First-principles data

Ag1 Cs2 Nb1 Te4 (P-1, triclinic)
functional: HSE06
calculated least direct gap: 1.64 eV
calculated band gap with spin-orbit coupling: 1.56 eV

Cs1 In1 Si7 Te12 (P1, triclinic)
functional: HSE06
calculated least direct gap: 2.56 eV
calculated band gap with spin-orbit coupling: 2.41 eV
density: 3.20 g/cm³
energy above competing phases: 23 meV/atom

WRuGe (F-43m)
functional: HSE06
calculated least direct gap: 1.21 eV
density: 11.94 g/cm³
energy above competing phases: 184 meV/atom

Co4 Ga2 O9 (P-3c1, trigonal)
functional: HSE06
calculated least direct gap: 3.60 eV
calculated band gap with spin-orbit coupling: 3.59 eV

MgZnS2 (P3m1)
functional: r2SCAN
calculated least direct gap: 3.05 eV

CsNaSb (C2/m)
functional: HSE06
calculated least direct gap: 0.63 eV
calculated band gap with spin-orbit coupling: 0.21 eV

orthorhombic magnesium germanium nitride (Pna2_1, orthorhombic)
functional: r2SCAN
calculated least direct gap: 3.35 eV
measured: MgGeN2 (Pna21): band gap = 4.28 eV (film, optical transmittance)

La1 O1 Se1 (I4_1/acd, tetragonal)
functional: HSE06
calculated least direct gap: 2.28 eV

BaPbZrPoO6 (C2/c)
functional: HSE06
calculated least direct gap: 3.17 eV
density: 7.97 g/cm³
energy above competing phases: 77 meV/atom

CaMg4SnBi2 (Amm2)
functional: HSE06
calculated least direct gap: 0.54 eV
density: 4.82 g/cm³
energy above competing phases: 62 meV/atom

Mg1 Ni3 O7 (P6_3, hexagonal)
functional: HSE06
calculated least direct gap: 2.61 eV

Ge2 In1 Se1 (P3m1, trigonal)
functional: HSE06+D3
calculated least direct gap: 0.88 eV
density: 5.61 g/cm³